Calculated properties

Calculations on Cu2AlGaS4 [No. 82] with DFT (LDA) yield an excess enthalpy over a mechanical mixture of I-42d CuAlS2 and I-42d CuGaS2 of 0.891 meV per atom. With PET-OMat-S+D3(BJ) (machine-learned potential), we obtain for a sheet of BaSnF4 [P4/nmm] (2 layers) a cleavage energy E_cl of 0.29 J/m2. Calculations on Ag substituting for Zn in Zn2SiO4 [I-42d] (1 in 8) with DFT-PBE yield a calculated largest gap near E_F of 1.835 eV and a calculated gap between the highest occupied and lowest unoccupied levels of 0.257 eV. Experimentally, undoped Zn2SiO4 (willemite, R-3) has a band gap of 5.4 eV. Calculations on TaNO [C2/m] with DFT-PBE yield a calculated minimum vertical band gap of 2.470 eV. When it is measured, the smallest direct gap is 2.59 eV (powder, optical). With DFT-PBEsol, we obtain for CoCuAl [No. 216] an electronic density of states near the Fermi level (within about 0.4 eV) of 1.066 states/eV per atom and a largest atomic spin magnetic moment of 0.002 μB. Calculations on Sc4In2AlGa3N10 [No. 8] with DFT-PBEsol yield a cell volume per atom of 10.6 Å³ per atom. Calculations on In3Al3P3SbAs2 [No. 157] with DFT (LDA) yield a calculated bandgap energy of 0.46 eV. Calculations on In3NPSb [No. 156] with PET-OMAD-S (machine-learned potential) (remark: without LO-TO splitting) yield a highest phonon wavenumber at q = 0 (without LO–TO splitting) of 507 cm-1.